silver magnesium gallium telluride (AgMg2GaTe4) (No. 121) by r2SCAN, of the electrons alone, at long wavelengths → Δn 0.054, real part of the refractive index 2.599
Sr3Sn2O7 (Cmcm) by r2SCANh, of the electrons alone, at long wavelengths → Δn 0.018, real part of the refractive index 1.897
KNa2GaS3 (P21/c) by r2SCAN, of the electrons alone, at long wavelengths → Δn 0.046, real part of the refractive index 1.878
BaZn(CO3)2 (No. 148) by r2SCANh, of the electrons alone, at long wavelengths → Δn 0.178, real part of the refractive index 1.679
Ca2MgO3 (P-3m1) by r2SCAN0, of the electrons alone, at long wavelengths → Δn 0.002, real part of the refractive index 1.783
strontium gallium nitride (Sr3GaN3) (No. 176) by r2SCAN, of the electrons alone, at long wavelengths → Δn 0.461, real part of the refractive index 2.464
lead tantalum fluoride (PbTaF7) (No. 11) by r2SCAN0, of the electrons alone, at long wavelengths → Δn 0.028, real part of the refractive index 1.627
dysprosium platinum oxide (Dy2Pt2O7) (No. 227) by PBE0, of the electrons alone, at long wavelengths → Δn 0.000, real part of the refractive index 2.374
rubidium copper oxide (RbCuO2) (No. 63) by r2SCANh, of the electrons alone, at long wavelengths → Δn 0.810, real part of the refractive index 1.854
gallium telluride (Ga2Te3) (No. 9) by r2SCAN, of the electrons alone, at long wavelengths → Δn 0.159, real part of the refractive index 3.104
MgGa2O4 (P4122) by r2SCAN, of the electrons alone, at long wavelengths → Δn 0.001, real part of the refractive index 1.888; vs experimental value: MgGa2O4 (spinel, Fd-3m): refractive index = 2 (single crystal, at 300 nm, ellipsometry)
sodium magnesium tin sulfide (Na2MgSnS4) (No. 5) by r2SCAN, of the electrons alone, at long wavelengths → Δn 0.084, real part of the refractive index 2.116
ScSbTe3 (R3m) by r2SCAN, of the electrons alone, at long wavelengths → Δn 0.768, real part of the refractive index 4.239
chalcopyrite ZnSiAs2 by r2SCAN, of the electrons alone, at long wavelengths → Δn 0.029, real part of the refractive index 3.304; vs experimental value: refractive index = 3.1 (experimental value quoted from a compilation)
praseodymium gallium oxide (PrGaO3) (No. 62) by r2SCANh, of the electrons alone, at long wavelengths → Δn 0.038, real part of the refractive index 2.078
gadolinium yttrium oxide (Gd3Y13O24) (No. 1) by HSE06, on the structure from r2SCAN, of the electrons alone, at long wavelengths → Δn 0.001, real part of the refractive index 1.894